Computed values

## trigonal PbSi3C3Sn (P3m1)
DFT-PBEsol results
atomic volume: 16 Å³ per atom

## Sr2FeCoO6 (Fm-3m)
PET-OMat-S (machine-learned potential) results
atomic volume: 12 Å³ per atom

## rock-salt LaP (Fm-3m)
DFT-PBEsol results
atomic volume: 27 Å³ per atom
experimental value: volume 27.34 Å³/atom (diffraction)

## BiSbTe3 (R3m)
DFT (LDA) results
atomic volume: 32 Å³ per atom

## tetragonal Cd2Sn2Se3S (I4/mmm), at p = 1 GPa
DFT-PBE results
atomic volume: 25 Å³ per atom

## tetragonal BiMnO3 (P4mm)
rev-vdW-DF2 results
atomic volume: 13 Å³ per atom

## SiO2 (Fd-3m), -0.5% biaxial strain in the (111) plane
PET-OMAD-S+D3(BJ) (machine-learned potential) results
atomic volume: 17 Å³ per atom
experimental value: unstrained SiO2 (Fd-3m): volume 15.04 Å³/atom (diffraction)

## monoclinic HfWGa6 (C2/m)
DFT (r2SCAN) results
atomic volume: 16 Å³ per atom

## beta-GeBr4, +3% (001) biaxial strain
CHGNet 0.3.0+D3(BJ) (machine-learned potential) results
atomic volume: 34 Å³ per atom
experimental value: unstrained GeBr4 (P21/c): volume 34.68 Å³/atom (93 K, diffraction)

## CuAu-ordered AlGaN2
TPSS results
atomic volume: 11 Å³ per atom

## monoclinic VSnAs2Cl2 (P2/m), at p = 2 GPa
rVV10 results
atomic volume: 22 Å³ per atom

## trigonal MgCdHgSe3 (P3m1), +1.6% (11-20) biaxial strain
DFT (r2SCAN) results
atomic volume: 29 Å³ per atom

## monoclinic In4GaP3Sb2 (Cm)
PBEsol+D3(BJ) results
atomic volume: 27 Å³ per atom

## tetragonal Cd3BN3 (P4/mmm)
DFT (r2SCAN) results
atomic volume: 13 Å³ per atom

## Co2Pd3Si10 (I4/mmm)
DFT (r2SCAN) results
atomic volume: 14 Å³ per atom

## SnGeSi2O8 (P321), P321 order with 0% unlike pairs
rigid-ion Morse (force field) results
atomic volume: 19 Å³ per atom